Task: estimate the rev-vdW-DF2 result for rhombohedral graphite (C) in R-3m (+0.75% biaxial strain in the (0001) plane).
Answer: mean atomic volume 9 Å³ per atom
In the lab, unstrained C (R-3m) shows a volume of 8.74 Å³/atom (diffraction).

Q: What does DFT-PBEsol give for Ta3SbS10 in P4mm, No. 99 (remark: doubtful: it includes the strain energy of another functional's geometry)?
A: The ΔE_f is -0.3 eV/atom.

Task: estimate the DFT-PBE result for K2PtBr4 in P4/mmm (+1.6% biaxial strain in the (001) plane).
Answer: energy relative to the unstrained structure 1.228 meV atom⁻¹ and mean in-plane normal stress in the tension-positive convention 0.364 GPa

Task: estimate the rev-vdW-DF2 result for cubic CdTe.
Answer: VRH Poisson's ratio 0.353, longitudinal sound velocity v_l (polycrystalline) 3.103 km/s, speed of sound (shear waves, polycrystal) 1.478 km/s and elastic-constant Debye temperature T_D 149.6 K
As measured, it has a Poisson's ratio of 0.41 (zincblende), a longitudinal speed of sound of 3.4 km/s (zincblende, 300 K), a transverse speed of sound of 1.7 km/s (zincblende, 300 K) and a Debye temperature of 160 K (calorimetric, limit T to 0 K).

Q: What does r²SCAN+D3(BJ) give for TaNb2VO10 in Pm (+1.5% uniaxial strain along [100], other dimensions held)?
A: The energy relative to the unstrained structure is 1.353 meV atom⁻¹ and the uniaxial normal stress (compression negative) is 2.911 GPa.

Task: estimate the PET-MAD-S 1.6 (machine-learned potential) result for ScYOsMg in F-43m (remark: without LO-TO splitting).
Answer: maximum zone-center phonon frequency (no LO-TO splitting) 293 cm⁻¹

Task: estimate the r²SCAN+D3(BJ) result for ordered Hf0.5Ti0.5S2 in P-3m1, No. 164 (under biaxial strain of -1% in the (0001) plane) (remark: without LO-TO splitting).
Answer: maximum zone-center phonon frequency (no LO-TO splitting) 378 cm⁻¹

Q: What does DFT-PBEsol give for double perovskite La2CrFeO6 in R-3, No. 148?
A: The electron band mass is 1.32 m₀.

Task: estimate the MACE-MPA-0 (machine-learned potential) result for C15 LaNi2.
Answer: lowest optical-branch frequency at the BZ center (negative for an imaginary mode) 89.90 cm⁻¹

Q: What does DFT-PBE give for InP3O9 in Cc, No. 9 (under biaxial strain of +1.6% in the (001) plane)?
A: The energy relative to the unstrained structure is 2.045 meV atom⁻¹ and the mean in-plane normal stress in the tension-positive convention is 1.784 GPa.

Task: estimate the DFT (LDA) result for Zn3MoN4 in Pmn21, No. 31 (remark: doubtful: it includes the strain energy of another functional's geometry).
Answer: ΔE_f -0.5 eV/atom

Task: estimate the DFT-PBE result for a two-dimensional (2D) nanosheet of Sc2Se3.
Answer: E_vac − E_CBM 4.5 eV